DFT results

crystal	symmetry	functional	formation energy from the elements [eV/atom]	experiment
orthorhombic lutetium tungstate	-	DFT-r2SCAN	-2.83	-
Mg2Zn2Al3	C2/m	DFT-r2SCAN	-0.01	-
HfPdIn	P-62c	DFT-r2SCAN	-0.61	-
Sr2IrPtGa4	Amm2	DFT-r2SCAN	-0.72	-
monoclinic CaCoF5	C2/m, no. 12	r2SCAN+U	-3.03	-
triclinic WSe4At	P-1, no. 2	r2SCAN+rVV10	-0.27	-
triclinic NbW3(PO4)6	P1, no. 1	r2SCAN+U	-2.42	-
cubic TaV4W	F-43m, no. 216	DFT-r2SCAN	-0.13	-
Y2HfRh5Ga2	P4/mbm	DFT-r2SCAN	-0.92	-
orthorhombic BaLaAl2Ge	Cmcm, no. 63	DFT-r2SCAN	-0.61	-
K4AgF5	I4/m	DFT-r2SCAN	-2.56	-
trigonal PbPdNpO6	P-31c, no. 163	DFT-r2SCAN	-1.78	-
orthorhombic ordered YIn2.5Ga0.5	Pbam, no. 55	DFT-r2SCAN	-0.52	-
rhombohedral CaMnO3 (calcium manganese oxide)	R-3, no. 148	r2SCAN+U	-2.50	CaMnO3 (Pnma): formation enthalpy -1238 kJ/mol (powder)
tetragonal FePt6Sn	P4/mmm, no. 123	DFT-r2SCAN	-0.34	-
rhombohedral Sc2MgAu4In	R-3m, no. 166	DFT-r2SCAN	-0.74	-
trigonal CaRuIrP2	P3_221, no. 154	DFT-r2SCAN	-0.98	-
monoclinic Ti8AlGe2	C2/m, no. 12	DFT-r2SCAN	-0.40	-
trigonal HgAlSeBr	P3m1, no. 156	r2SCAN+rVV10	-0.77	-
orthorhombic HfRuGe2	Pbam, no. 55	DFT-r2SCAN	-0.58	-
rhombohedral KSmIn2Br6	R3, no. 146	r2SCAN+rVV10	-1.52	-
monoclinic CsKPuBr6	Cc, no. 9	r2SCAN+U	-1.84	-
orthorhombic Sr2PtCu3	Pmm2, no. 25	DFT-r2SCAN	-0.30	-
monoclinic La2Si3O9	C2/m, no. 12	DFT-r2SCAN	-3.32	-
rhombohedral Cm6TeO12	R-3, no. 148	DFT-r2SCAN	-3.11	-
monoclinic SrLaCuSbO6	Pc, no. 7	r2SCAN+U	-2.44	-
tetragonal CaPdN	P4_2/mmc, no. 131	DFT-r2SCAN	-0.63	-
cubic Fr2LuAgBr6	Fm-3m, no. 225	r2SCAN+rVV10	-1.78	-
orthorhombic AgBiNpS4	Imma, no. 74	r2SCAN+rVV10	-0.96	-
tetragonal Tb6Al3Si	I4/mcm, no. 140	DFT-r2SCAN	-0.48	-
Ca7HfN6	Ibam	DFT-r2SCAN	-1.16	-
tetragonal Sr2Pt3Zn4Ga	P-4m2, no. 115	DFT-r2SCAN	-0.66	-